| formula | space group | case | theory | remark | computed smallest direct gap [eV] | experiment |
|---|---|---|---|---|---|---|
| 4H-silicon carbide | - | - | PBE0@PBE | - | 5.042 | SiC (cubic, F-43m): smallest direct gap 6.0 eV (300 K) |
| α-hafnium nitride bromide | - | - | HSE06@PBE | - | 3.330 | - |
| lutetium fluoride | P-3m1 | (10-10) slab, 6.7 Å film | HSE06@PBE | - | 9.708 | - |
| PbCdTe2 | R3m | freestanding sheet, 1 layer | PBE0@PBE | - | 2.345 | - |
| AlBNAs | Cm | (010) slab, 5.3 Å film | DFT-r2SCAN | - | 1.698 | - |
| lead iodide | P42/mnm | (001) slab, 9.5 Å film | HSE06@PBE | - | 2.962 | bulk PbI2 (P-3m1): band gap 2.3 eV |
| MgCdTe2 | I-42d | (110) slab, 4.6 Å film | PBE0@PBE | - | 3.826 | - |
| HgZnSe2 | R3m | - | DFT-r2SCAN | - | 0.215 | - |
| NaAgCl2 | P4/mmm | (110) slab, 5.5 Å film | DFT-PBEsol | - | 2.701 | - |
| SnSb2Te4 | R-3m | freestanding sheet, 2 layers | DFT-HSE06 | - | 0.650 | - |
| CuPt-ordered Ga2PAs | R3m | (11-20) surface, 8.0 Å film | DFT-r2SCAN | - | 1.987 | GaP0.5As0.5 (alloy, F-43m): smallest direct gap 2.04 eV (polycrystal, 1e+17 carriers per cm³, 300 K, electroreflectance) |
| Ga2Al2GeO8 | C2/m | (001) slab, 15.2 Å film | DFT-PBEsol | - | 1.478 | - |
| Mo3S5Se | Cm | sheet, 2 layers | HSE06@PBE | - | 2.083 | - |
| In4TeSeS2 | Pm | freestanding sheet, 1 layer | HSE06@PBE | - | 2.052 | - |
| Na6SbBi | P-6m2 | - | DFT-HSE06 | - | 0.574 | - |
| SnSi2 | I-4m2 | (100) slab, 6.1 Å film, hydrogen-capped | PBE0@PBE | - | 2.317 | - |
| half-Heusler ScAuSn | F-43m | (110) surface, 4.6 Å film | DFT-PBE | - | 0.428 | - |
| orthorhombic molybdenum trioxide | - | freestanding sheet, 2 layers | DFT (LDA) | - | 2.139 | MoO3 (orthorhombic alpha-MoO3, Pnma): smallest direct gap 3.2 eV (nanostructure, diffuse reflectance spectroscopy) |
| Ge2BiSbTe5 | Cm | (010) slab, 6.2 Å film | HSE06@PBE | doubtful: differences from other cells or methods may come from unequal k-meshes, smearings or other settings | 1.170 | - |
| HfZrSn2S8 | Pm | freestanding sheet, 1 layer | DFT (LDA) | - | 1.426 | - |
| KMgBi | P4/nmm | - | BLYP | - | 0.387 | band gap 0.02 eV (single crystal, 5.2 K, scanning tunnelling spectroscopy) |
| Na4SSe | P4/mmm | (101) surface, 3.8 Å film | HSE06@PBE | - | 3.024 | - |
| InAlPAs | P3m1 | (11-20) slab, 8.2 Å film | PBE+D3(BJ) | - | 1.802 | - |
| GeSiO4 | C2221 | (110) surface, 15.2 Å film | DFT (LDA) | - | 4.060 | - |
| lanthanum lutetium oxide | P3m1 | (11-20) slab, 3.8 Å film | DFT-HSE06 | - | 4.272 | LaLuO3 (Pnma): optical gap 5.6 eV (at an unstated temperature, on a single crystal) |
| HfO2 | P42/nmc | (100) surface, 9.0 Å film | HSE06@PBE | - | 4.939 | bulk HfO2 (monoclinic, P21/c): smallest direct gap 5.61 eV (powder, 300 K, diffuse reflectance) |
| boron nitride | P-6m2 | freestanding sheet, 4 layers | DFT (LDA) | - | 4.329 | BN (hexagonal (h-BN), P63/mmc): smallest direct gap 6.4 eV (film, 300 K, photocurrent spectroscopy) |
| BAlAsSb | R3m | - | DFT-r2SCAN | - | 1.331 | - |
| cesium telluride | Pnma | (001) slab, 5.7 Å film | DFT-PBEsol | - | 1.559 | bulk Cs2Te (Pnma): band gap 3.3 eV |
| Al3PAsSb | Cm | (010) slab, 4.1 Å film | DFT-PBEsol | - | 1.851 | - |
| MgZn3S2Se2 | P3m1 | - | PBE0@PBE | - | 3.213 | - |
| AlGaCl6 | C2 | - | PBE0@PBE | - | 5.995 | - |